Benchmark for ZnTe (F-43m)

Density: calculated: HSEsol 5.72 g/cm³; SCAN 5.68 g/cm³; r2SCAN meta-GGA 5.61 g/cm³; PBE0 5.53 g/cm³; HSE06 hybrid DFT 5.52 g/cm³; HSE06+D3 5.81 g/cm³; r2SCAN+D4 5.68 g/cm³; DFT (PBEsol) 5.737 g/cm³; DFT-LDA 5.916 g/cm³; r2SCAN+rVV10 5.7 g/cm³; r2SCANh 5.61 g/cm³; LAK 5.32 g/cm³; DFT (PBE) 5.431 g/cm³ | expt.: 5.641 g/cm³ (sphalerite type, 298 K, X-ray diffraction); 5.64 g/cm³ (300 K); 5.51 g/cm³ (300 K); 5.65 g/cm³ (zincblende, 300 K)
Pressure slope of the gap: calculated: r2SCAN+rVV10 97.5 meV/GPa | expt.: 83 meV/GPa (zincblende, direct gap)
Electronic dielectric constant: calculated: r2SCAN, on the r2SCAN+D4 structure 7.83; r2SCAN meta-GGA 7.84; HSE06 with independent particles, by independent particles on HSE06's bands 6.98; DFT (PBE) 9.06; PBE0 7.27; HSE06, on the structure from r2SCAN+rVV10 7.33; PBE+D3 8.88; revPBE 8.93; HSEsol 7.47; r2SCAN+rVV10 with independent particles and G0W0's gap, on the r2SCAN+rVV10 structure 7.08; revPBE+D3 8.63; DFT (PBEsol) 9.07; DFT-LDA 9.15; HSE06 hybrid DFT 7.33 | expt.: 7.28
Shear modulus: calculated: revTPSS 23.1 GPa; revPBE+D3 22.4 GPa; PET-OMAD-S+D3(BJ) (machine-learned potential) 23.37 GPa; Stillinger-Weber (force field) 19.99 GPa; PW91 22.96 GPa; PBE0 24.6 GPa; MACE-MPA-0 (machine-learned potential) 20.5 GPa; DFT (PBE) 22.45 GPa; HSE06 hybrid DFT 24.3 GPa; LAK 24.7 GPa; SevenNet-0 (machine-learned potential) 15.7 GPa; r2SCAN+rVV10 25 GPa; r2SCAN+D4 23.17 GPa; optB86b-vdW 22.3 GPa | expt.: 23.4 GPa; 23.5 GPa; 23 GPa (polycrystal, 298 K)
Melting point: calculated: r2SCAN meta-GGA 1429 K | expt.: 1568 K (sphalerite); 1300 °C, or 1573 K (zincblende); 1290 °C, or 1563 K (approximate); 1570 K
C44: calculated: optB86b-vdW 30 GPa; r2SCANh 34 GPa; DFT (PBE) 29.59 GPa; LDA+U 35.26 GPa; PBE0 32.5 GPa; optB88-vdW 29.2 GPa; PET-OMAD-S (machine-learned potential) 31.76 GPa; r2SCAN meta-GGA 33.7 GPa; DFT (PBEsol) 32.34 GPa; DFT-LDA 35.1 GPa; PBEsol+D3(BJ)+SOC 33.43 GPa; HSE06 hybrid DFT 32.1 GPa; PET-MAD-S 1.6+D3(BJ) (machine-learned potential) 32.96 GPa; vdW-DF2 24.9 GPa | expt.: 30.8 GPa (cubic); 31.2 GPa (cubic); 31.15 GPa (cubic, single crystal, 298 K); 31.1 GPa (cubic, single crystal, 298 K)